Computed values

AgNi$_{3}$Al$_{4}$ in Cmmm by DFT-PBEsol → V/N 12.7 Å³/atom
fergusonite LaNbO$_{4}$ in C2/c, (001) in-plane biaxial strain of +2.4% by DFT-PBEsol → V/N 13.9 Å³/atom; vs experiment: unstrained LaNbO4 (C2/c): volume = 13.85 Å³/atom (diffraction)
LiTi$_{2}$Ir$_{3}$ in P4/mmm by SevenNet-l3i5 (machine-learned potential) → lowest optical-branch frequency at the BZ center (negative for an imaginary mode) 78.76 1/cm
GaO in Immm, (001) in-plane biaxial strain of +1.5% by DFT-r2SCAN → V/N 13.8 Å³/atom
CaMgAl$_{2}$ in Fm$\bar{3}$m by DFT (LDA) (remark: doubtful: it includes the strain energy of another functional's geometry) → E$_{f}$ -0.13 eV per atom
Y$_{2}$LuFeO in P4/mmm, at 15 gigapascals by DFT-PBEsol (remark: without LO-TO splitting) → top zone-centre optical mode 563 1/cm
Lu$_{3}$O$_{4}$Br in P4/mmm by r2SCAN+D3(BJ)-ATM → CBM effective mass 0.37 m₀
MgPb$_{2}$SnS$_{4}$ in P2/m by DFT-r2SCAN → unit cell dimension a 7.031 Å, lattice parameter b 4.053 Å, lattice constant c 7.094 Å, density ρ 5.961 g/cm3, average nearest-neighbor distance 2.805 Å, conventional unit cell angle β 109.1 degrees
RhSn$_{2}$ in Fm$\bar{3}$m, (001) in-plane biaxial strain of +1% by WC → density of states within about 0.2 eV of the Fermi energy 0.398 states/eV per atom, average Fermi velocity 8.151 10⁵ m/s, strain energy E$_{s}$ 2.006 meV atom⁻¹, average in-plane stress (tensile positive) 1.516 GPa
SnVGe$_{2}$ in Pmc2$_{1}$ by DFT-PBEsol → V/N 19.9 Å³/atom
Mo$_{2}$Si$_{2}$C in P6$_{3}$/mmc by PET-OMAD-S (machine-learned potential) → lowest optical-branch frequency at the BZ center (negative for an imaginary mode) 34.14 1/cm
Ti$_{7}$MnGe$_{4}$ in C2/m by DFT (LDA) (remark: doubtful: it includes the strain energy of another functional's geometry) → E$_{f}$ -0.65 eV per atom
FrBiCl6 in R-3 by DFT-HSE06 → CBM effective mass 1.11 m₀
Sc$_{2}$InBN$_{4}$ in Pm by DFT-HSE06 → ⟨d$_{NN}$⟩ (B site, 4-fold coordination) 1.766 Å
Ti4P5 in I4/m by DFT-HSE06 (remark: without LO-TO splitting) → top zone-centre optical mode 379 1/cm
K$_{2}$BaSnI$_{6}$ in R3, +1.6% axial strain in the [11$\bar{2}$0] direction by DFT-HSE06 → lowest optical-branch frequency at the BZ center (negative for an imaginary mode) 29.10 1/cm